## MoO2Cl2 in Cc
an independent-particle absorption spectrum (r2SCAN, shifted to HSE06's gap) results
calculated absorption onset offset E_onset − Eg: 0.22 eV
double refraction for 589 nm light: 0.371
refractive index n (λ = 589 nm): 2.26

## hexagonal Bi3Au2 in P63/mmc
G₀W₀@r2SCAN results
τe at 2 eV (G₀W₀): 12.6 fs
hot-electron inelastic mean free path at 2 eV calculated with G0W0: 8.5 nm
hot-electron inelastic mean free path at 5 eV calculated with G0W0: 2.2 nm
τh at 2 eV (G₀W₀): 9.5 fs
inelastic scattering length of holes at 2 eV in the G0W0 approximation: 6.3 nm

## monoclinic Te7S2 in C2, temperature: 300, bands: hse06, carriers: holes, doping: 19
strained cells' stresses (r2SCAN+rVV10) results
longitudinal elastic constant supplied to AMSET: 32 GPa

## tetragonal NiMgO2 in P4/mmm, temperature: 300, grain: 20
Boltzmann equation in PET-OMat, on a structure that the potential relaxed and DFT didn't results
off-diagonal fraction κOD/κL at 300 K (phonon Boltzmann transport, MLFF): 1.08 %
relative weight of the four-phonon channel in the scattering of phonons that carry heat, from MLIP-based Boltzmann transport at 300 K: 8.2 %
cutoff MFP giving half of the total lattice thermal conductivity at 300 K by the BTE with a machine-learned force field: 194.2 nm
lattice contribution to the a-axis thermal conductivity at 300 K (MLFF + BTE): 32.85 W/mK
lattice thermal conductivity along the b axis at 300 K from the Boltzmann transport equation with a machine-learning potential: 32.85 W/mK
c-axis lattice thermal conductivity at 300 K from the Boltzmann transport equation with a machine-learned potential: 30.16 W/mK

## MgSnVO3F3 in P21
r2SCANh results
remark: the magnetic order is undecided
net magnetization: 0.22 μ_B/atom

## tetragonal InAg2BTe4 in I-4
r²SCAN results
formation energy from the elements: -0.11 eV atom⁻¹

## orthorhombic InCdKSb2 in Pnma
rev-vdW-DF2 results
formation energy from the elements: -0.26 eV atom⁻¹

## orthorhombic Al2Zn3As4 in Amm2
HSE06 results
atomic volume: 21.4 Å^3/atom

## Ti2GeC MAX phase in P63/mmc
r²SCAN results
net magnetization: 0.00 μ_B/atom

## diamond-cubic germanium in Fd-3m, (1 1 0) slab
r²SCAN results
E_surf: 1.21 J/m²
measured: Ge (Fd-3m): surface energy 1.06 J/m² ({111} implied)

## triclinic In6HgTe4 in P-1
r2SCAN+rVV10 results
current spin polarization (I_maj − I_min)/(I_maj + I_min): 0.00 %
root mean square Fermi velocity: 7.17 10⁵ m/s
minimum directional plasma frequency: 3.32 eV
ρ × λ: 28.8 10⁻¹⁶ Ω m²
best-axis ρλ product: 24.1 10⁻¹⁶ Ω m²
worst-axis ρλ product: 34.7 10⁻¹⁶ Ω m²

## trigonal Sc3As2Te in P-3m1, (01-12) slab
PBEsol results
workfunction: 3.67 eV

## tetragonal AgPd2Si3Sb2P6 in I-42m
PBEsol results
incompressibility: 97 GPa

## IrBe5 in F-43m
r²SCAN results
formation energy from the elements: -0.43 eV atom⁻¹

## β-BiKSe2
HSE06 results
calculated Eg^dir: 2.11 eV
bandgap calculated with spin–orbit coupling (SOC): 1.18 eV
measured: band gap 1.09 eV (powder, diffuse reflectance); BiKSe2 (alloy, Fm-3m): band gap 0.84 eV (diffuse reflectance)

## trigonal BeVZr3B7 in P3m1
r²SCAN results
atomic volume: 9.9 Å^3/atom

## PtSi2 in Cmce
rev-vdW-DF2 results
atomic volume: 15.7 Å^3/atom

## tetragonal Pd2Fe3 in P4/mmm
r²SCAN results
remark: the magnetic order is undecided
maximum local magnetic moment: 3.43 μB
μ0M: 1.64 T
magnitude of the spin polarisation of the Fermi-level density of states: 61 %
energy advantage of parallel spin alignment over the best alternative arrangement: 4 meV per magnetic atom

## monoclinic GaRbCs2OS2 in P21/c
r²SCAN results
electronic part of the relative permittivity at the r²SCAN level: 3.31

## hexagonal Ti2Hf3Si3B in P63/mcm, gap: HSE06, wavelength: 365, period: 100, width: 30, height: 150
r2SCAN, with independent particles results
thin-film refractive index (n) at λ = 365 nm: 2.85
365 nm k value of the film: 2.45

## trigonal SnBaTeO6 in P312
r²SCAN results
atomic volume: 15.9 Å^3/atom

## TiTaVO6 in I41md
r2SCAN+U results
formation energy ΔEcp relative to the most competing phases: 6 meV per atom

## monoclinic Nb4Cu2O11 in Cc
r²SCAN results
volumetric mass density: 5.34 g/cm^3
formation energy ΔEcp relative to the most competing phases: 43 meV per atom
E_coh per atom: 6.24 eV atom⁻¹

## K4Cu3O2(BO3) in Pnma, temperature: 300
r2SCAN+U results
four-phonon contribution to the total scattering rate of heat-carrying phonons at 300 K (BTE, r2SCAN+U): 24.9 %
thermal-conductivity-weighted median phonon mean free path Λ50 at 300 K (Boltzmann transport, r2SCAN with Hubbard U): 9.8 nm